Computed values

PBEsol predicts that Pd7Se2 [P21/c] has a distance from selenium to the closest atom in its first coordination shell of 2.436 Å and a longest center-to-vertex distance in the Se coordination polyhedron of 2.823 Å.
CHGNet 0.3.0 (machine-learned potential) predicts that BN [F-43m] (-2% biaxial strain in the (001) plane) has a lowest ω_opt(Γ) (< 0 if imaginary) of 793.8 cm⁻¹.
PBEsol gives CaBe2Sb2 [P-3m1] an average volume per atom of 21.6 A^3/atom.
r2SCAN+rVV10 predicts that ordered Ba0.5Sr0.5ZrO3 [Imm2] has an average volume per atom of 14.3 A^3/atom.
PET-OMat-S (machine-learned potential) predicts that ordered MgS0.5Se0.25Te0.25 [P3m1] (-1.5% (0001) biaxial strain) has an energy difference ΔE with respect to the unstrained lattice of 3.037 meV/atom and a mean in-plane stress (negative in compression) of -1.238 GPa.
Experiment gives unstrained PdSe (P42/m) a density of 7.8 g/cm³. r2SCAN gives PdSe [P63/mmc] (uniaxially strained by +2% along [0001]) a lattice parameter a of 3.804 Å, a cell length c of 5.907 Å, a density of 8.319 g/cm^3, a mean NN distance of 2.646 Å, a distance from palladium to the closest atom in its first coordination shell of 2.646 Å and a longest center-to-vertex distance in the Pd coordination polyhedron of 2.954 Å.
PBE+D3(BJ) predicts that WSTe [P-6m2] (remark: doubtful: the gap is so narrow that the bands may be crossed or inverted) has a calculated VBM–CBM gap of 0.05 eV.
PET-OMAD-S (machine-learned potential) gives ordered In0.5Al0.5As0.5Sb0.5 [R3m] (uniaxially strained by -1% along [0001]) a lowest ω_opt(Γ) (< 0 if imaginary) of 42.35 cm⁻¹.
LDA gives RhCo [P-6m2] (+2% biaxial strain in the (0001) plane) (remark: doubtful) an energy difference ΔE with respect to the unstrained lattice of 14.85 meV/atom and a mean in-plane stress (negative in compression) of 9.571 GPa.
PET-MAD-S 1.6+D3(BJ) (machine-learned potential) gives YAuS3 [C2/c] a ΔE_f of -1.20 eV atom⁻¹.
Experimentally, SiO2 (P42/mnm) has an optical gap of 8.75 eV (single crystal, 290 K, optical absorption threshold). PBE predicts that β-cristobalite SiO2 [Fd-3m] has a calculated E_g^dir of 5.425 eV.
PBEsol predicts that ordered Ge0.4Sn0.6O2 [Cmmm] (remark: doubtful: it includes the strain energy of another functional's geometry) has a ΔE_f of -1.53 eV atom⁻¹.
PBE gives ordered NbW0.5Mo1.5 [Cmm2] (-2% (001) biaxial strain) an average volume per atom of 16.2 A^3/atom.
Experimentally, unstrained La2Co3 (Cmce) has a volume of 19.59 Å³/atom (diffraction). PET-OMat-S (machine-learned potential) gives La2Co3 [Cmce] (uniaxially strained by +0.8% along [001]) an average volume per atom of 19.1 A^3/atom.
Measurements on unstrained RuS2 (Pa-3) find a volume of 14.72 Å³/atom (diffraction). PBE predicts that laurite (RuS2) (uniaxially strained by -4.5% along [111]) has an average volume per atom of 14.7 A^3/atom.
PBE gives L12 La3In (+1% (110) biaxial strain) an electronic DOS in a window of about ±0.2 eV centered on the Fermi energy of 1.479 states/eV per atom, an energy difference ΔE with respect to the unstrained lattice of 1.469 meV/atom and a mean in-plane stress (negative in compression) of 0.678 GPa.